Calculated properties

At the HSE06 level, hexagonal SrAgP (strontium silver phosphide) (space group P63/mmc) shows an average volume per atom of 23.4 Å³/atom. As measured, SrAgP (P63/mmc) has a volume of 23.09 Å³/atom (diffraction).
At the r²SCAN level, BaNi2Ge (space group Pmmn) shows an average volume per atom of 20.5 Å³/atom.
According to r²SCAN, cubic ordered Cd0.125Zn0.875Se (space group F-43m) has an average volume per atom of 23.5 Å³/atom.
According to r²SCAN, CoCu3Al6 (space group P3m1) has an average volume per atom of 14.2 Å³/atom.
According to r²SCAN, monoclinic BaGa2As2 (barium gallium arsenide) (space group P21/c) has an average volume per atom of 26.0 Å³/atom. Measurements on it find a volume of 25.62 Å³/atom (200 K, diffraction).
At the r²SCAN level, triclinic Ba8Sr8Ga16O39(O2) (space group P1) (no spin) shows an average volume per atom of 15.3 Å³/atom.
At the r²SCAN level, LaIrCu (space group Pnma) shows an average volume per atom of 19.8 Å³/atom.
At the r²SCAN level, orthorhombic La-Ni-Ir compound La3NiIr2 (space group Pnma) shows an average volume per atom of 24.0 Å³/atom.
According to r²SCAN, monoclinic RbNdW2O8 (rubidium neodymium tungsten oxide) (space group C2/c) has an average volume per atom of 14.0 Å³/atom.
According to r²SCAN, hexagonal YGaGe (yttrium gallium germanide) (space group P63/mmc) has an average volume per atom of 20.6 Å³/atom.
According to HSE06, Y2GaP (space group Cmcm) has an average volume per atom of 23.5 Å³/atom.
At the r2SCAN+rVV10 level, triclinic Ga3Ir(NO2)4(NO3)16 (space group P1) shows an average volume per atom of 12.1 Å³/atom.